We ran MACE-MPA-0 (machine-learned potential) on HgZnTe2 [R3m] and found that its volume is 33.3 Å³/atom. When hexagonal HfMo$_{2}$N$_{3}$ [#194] (+3% biaxial strain parallel to (11$\bar{2}$0)) is calculated with r2SCAN meta-GGA, the density of states within about 0.4 eV of the Fermi level is 0.350 states/eV per atom, the energy relative to the unstrained cell is 39.11 meV/atom and the mean in-plane stress, positive in tension is 19.44 GPa. Experimentally, Ni3Al (L12, Pm-3m) at ambient pressure has a density of 7.4 g/cm³. We ran DFT (PBEsol) on Ni3Al [Fm-3m] (at 12 GPa) and found that its lattice constant a is 5.499 Å, its density is 8.112 g/cm³ and its mean distance to the nearest neighbour is 2.381 Å. We ran HSE03 on monoclinic Cu$_{2}$CdSnO$_{4}$ [#12] (-1% biaxial strain parallel to (001)) and found that its calculated band gap is 1.35 eV. In experiments on GaAs (F-43m), the electron mass is 0.066 m_e (zincblende, 300 K). When cubic GaAs is calculated with DFT (PBEsol), the mean electron effective mass is 0.02 m_e. When orthorhombic KLaSn$_{2}$O$_{6}$ [#38] (-2% biaxial strain parallel to (010)) is calculated with HSE06@PBE, the calculated smallest direct gap is 3.540 eV. When orthorhombic MgZn$_{2}$Te$_{3}$ [#44] (+1% biaxial strain parallel to (001)) is calculated with mBJ, the hole mass (harmonic mean over directions) is 0.380 m_e. We ran HSE06 hybrid DFT on monoclinic Pb$_{3}$As$_{2}$O$_{8}$ [#5] (at the lattice parameters of Pb$_{3}$V$_{2}$O$_{8}$) and found that its calculated smallest direct gap is 4.747 eV. We ran DFT (PBE) on ordered Ba0.5Sr0.5HfO3 [P4/mmm] (ε_[110] = -1%, uniaxial) (remark: doubtful: the cells may differ in a second way, such as a distortion that only some of them made, so their differences needn't come from the stated change) and found that its volume is 14.5 Å³/atom. When monoclinic GeSiN$_{2}$O [#9] is calculated with DFT (PBEsol), the lowest optical phonon at the zone centre (negative if imaginary) is 163.9 cm⁻¹, the mean electronic relative permittivity is 3.712 and the long-wavelength refractive index (mean over directions) is 1.927. We ran HSE06 hybrid DFT on a 2D form of Sb$_{2}$Se$_{3}$ and found that its electron affinity is 4.36 eV. When monoclinic Au$_{2}$Na$_{3}$Ag$_{3}$Se$_{4}$ [#8] is calculated with DFT (PBE), the mean distance from the Au site to its 11 nearest neighbours is 3.467 Å. When orthorhombic LaSc$_{2}$AlO$_{6}$ [#31] is calculated with r2SCAN meta-GGA, the volume is 12.0 Å³/atom. We ran DFT (PBE) on cubic YAg$_{4}$In [#216] (-1.5% biaxial strain parallel to (001)) (remark: doubtful) and found that its density of states within about 0.2 eV of the Fermi level is 0.083 states/eV per atom. We ran rSCAN on orthorhombic BaSrRu$_{2}$O$_{6}$ [#38] (+1% equibiaxial strain in (010), other strain components zero) and found that its density of states within about 0.2 eV of the Fermi level is 0.562 states/eV per atom. When tetragonal In$_{2}$ZnF$_{4}$ [#139] is calculated with HSE06 hybrid DFT, the calculated smallest direct gap is 3.533 eV. We ran r2SCAN meta-GGA on tetragonal CaHfAg$_{2}$Sn$_{4}$ [#123] (under uniaxial strain of -0.5% in the [110] direction) and found that its density of states within about 0.2 eV of the Fermi level is 0.379 states/eV per atom. We ran DFT-LDA on monoclinic ZrPt$_{3}$Si$_{3}$Ge [#6] and found that its density of states within about 0.2 eV of the Fermi level is 0.444 states/eV per atom. When FeSi [Fm-3m] is calculated with DFT (PBEsol) (remark: not the ground state), the density of states within about 0.2 eV of the Fermi level is 1.417 states/eV per atom, the mean Fermi velocity is 2.590 10⁵ m/s, the spin polarisation near the Fermi level is -61.35 %, the largest spin moment on one atom is 1.241 μB and the energy relative to the P213 structure is 826.8 meV/atom. When LaZn3Si2 [P6/mmm] is calculated with DFT (PBEsol), the volume is 17.6 Å³/atom. We ran DFT (PBE) on TiO2 [P42/nmc] (at 6 GPa) and found that its enthalpy relative to the fluorite structure is -141.9 meV/atom. We ran PET-MAD-S 1.6+D3(BJ) (machine-learned potential) on orthorhombic ordered W$_{0.25}$Mo$_{0.75}$Se$_{2}$ [#25] and found that its volume is 20.7 Å³/atom. When MoSi2 (I4/mmm) is measured, the highest zone-centre phonon is 440 cm⁻¹ (Raman scattering). We ran PET-OMat-S (machine-learned potential) on beta-MoSi$_{2}$ (remark: without LO-TO splitting) and found that its highest zone-center phonon frequency is 411 cm-1. As measured, Co (P63/mmc) has a saturation moment per atom of 1.72 μB (from saturation magnetisation). We ran revPBE on hcp Co [#194] and found that its net magnetic moment is 1.65 μB/atom.